Simulation summary

compound & symmetry & case & functional & remark & result & measured \\
\hline
Cs2RbAs & Fm-3m, No. 225 & - & DFT (r2SCAN) & - & calculated band gap 0.8 eV & - \\
Sn3SrO4 & P-62c, No. 190 & - & MACE-MPA-0 (machine-learned potential) & - & energy of formation -1.8 eV per atom & - \\
Co3MoCr2Ta6 & Immm, No. 71 & - & SevenNet-l3i5 (machine-learned potential) & - & energy of formation -0.2 eV per atom & - \\
PdP2O6 & Pmna, No. 53 & uniaxially strained by +3% along [100] & DFT-PBEsol & - & energy relative to the unstrained cell 4.161 meV/atom; uniaxial stress, positive in tension 3.367 GPa & - \\
IrRuSrS6 & P312, No. 149 & - & DFT-PBEsol & - & lowest optical phonon at the zone centre (negative if imaginary) -80.69 cm⁻¹ & - \\
BaLaFeO4 & I4mm & - & MGGAC & - & calculated band gap 0.0 eV & - \\
Sn2TiSe6 & C2/m, No. 12 & uniaxially strained by -2.4% along [010] & r2SCAN+D3(BJ) & without LO-TO splitting & top optical phonon 277 cm⁻¹ & - \\
BiAuBa2 & Fm-3m, No. 225 & - & DFT-PBEsol & - & energy of formation -0.8 eV per atom & - \\
BiCa2SbO6 & R-3, No. 148 & - & DFT (r2SCAN) & doubtful & hole mass (harmonic mean over directions) 1.733 m_e & - \\
perovskite ZnKF3 & - & (001) biaxial strain, ε = +1.5% & DFT (r2SCAN) & - & mean lattice thermal conductivity at 300 K 2.993 W/(m K); lattice thermal conductivity across the c axis at 300 K 2.879 W/(m K); lattice thermal conductivity along the c axis at 300 K 3.220 W/(m K); mean lattice thermal conductivity at 300 K with a single isotope of each element 3.001 W/(m K) & unstrained ZnKF3 (Pm-3m): thermal conductivity 5.5 W/(m K) (295 K) \\
LiVSeS2 & Cm & - & DFT (r2SCAN) & - & highest zone-centre vibration of the computed cell 513.5 cm⁻¹; energy of mixing from LiVSe3 and LiVS3 in the Cm structure -8.917 meV/atom & - \\
Al3B2P4Sb & R3m, No. 160 & lattice parameters set to Al3B2As4Sb values & DFT (r2SCAN) & - & mean distance to the nearest neighbour 2.246 Å; mean distance from the P site to its first shell of neighbours 2.297 Å & - \\
Zn3MgS2Se2 & Amm2, No. 38 & - & evGW0@PBEsol & - & calculated smallest direct gap 3.100 eV & - \\
Cu2Ba & P6/mmm, No. 191 & lattice parameters set to BaAu2 values & DFT-PBEsol & - & density of states within about 0.2 eV of the Fermi level 0.380 states/eV per atom; mean Fermi velocity 5.534 10⁵ m/s & - \\
Ga6As5Sb & P-4m2, No. 115 & - & PET-OMat-S (machine-learned potential) & - & volume 25 Å³ per atom & - \\
NbFr2SeI3Cl2 & Cm, No. 8 & - & hybrid DFT (HSE06) & doubtful: it includes the strain energy of another functional's geometry & energy of mixing from Fr2NbSeCl5 and Fr2NbSeI5 in the I4mm structure 14.60 meV/atom & - \\
Mg2CaN2 & P-3m1, No. 164 & [0001] axis strained by -2.25%, remaining dimensions unchanged & hybrid DFT (HSE06) & - & calculated band gap 3.4 eV & unstrained Mg2CaN2 (P-3m1): band gap 3.25 eV (powder, optical reflectance) \\
2H-YCuO2 & P63/mmc & -0.8% uniaxial strain along [0001] & DFT (r2SCAN) & - & calculated smallest direct gap 3.002 eV & - \\
Ru2PtNi & Cmmm & +2.4% biaxial strain in the (100) plane & MACE-MPA-0 (machine-learned potential) & - & volume 14 Å³ per atom & - \\
Al2ZnNiIr2Zr3 & Amm2, No. 38 & - & DFT-PBEsol & - & bulk modulus 166 GPa & - \\
PbLaNaSeTe2 & Cmcm & - & DFT (r2SCAN) & - & hole mass (harmonic mean over directions) 0.666 m_e & - \\
In2LiNaTe4 & I-4, No. 82 & [001]–[100] shear strain: +4.5% & HISS & - & calculated band gap 2.4 eV & - \\
NiScF6 & R-3, No. 148 & - & hybrid DFT (HSE06) & - & lowest optical phonon at the zone centre (negative if imaginary) 68.43 cm⁻¹ & - \\
Al3Ni2Ta & P4/mmm, No. 123 & - & DFT (r2SCAN) & - & density of states within about 0.4 eV of the Fermi level 0.395 states/eV per atom & - \\